{"compound": "trigonal Al3Pt7O6", "space_group": "P3m1, #156", "method": "DFT (r2SCAN)", "volume [Å^3/atom]": 11.9}
{"compound": "IrTeSe", "space_group": "Pnma", "method": "r²SCAN+rVV10", "volume [Å^3/atom]": 22.3}
{"compound": "trigonal Tc3N", "space_group": "P-3m1, #164", "method": "DFT (r2SCAN)", "volume [Å^3/atom]": 11.9}
{"compound": "LaGaC3", "space_group": "P6/mmm", "method": "DFT (r2SCAN)", "volume [Å^3/atom]": 14.9}
{"compound": "cubic pyrochlore Ta2Pb2O7", "method": "r²SCANh", "volume [Å^3/atom]": 13.9}
{"compound": "cubic BiCa6SbN2", "space_group": "Fm-3m, #225", "method": "r²SCAN+rVV10", "volume [Å^3/atom]": 22.8}
{"compound": "monoclinic NaSb", "space_group": "P21/c, #14", "method": "r²SCAN+rVV10", "volume [Å^3/atom]": 29.0, "experiment": "volume = 29.80 Å³/atom (diffraction)"}
{"compound": "Yb2HfO4", "space_group": "Pbam", "method": "DFT (r2SCAN)", "volume [Å^3/atom]": 13.1}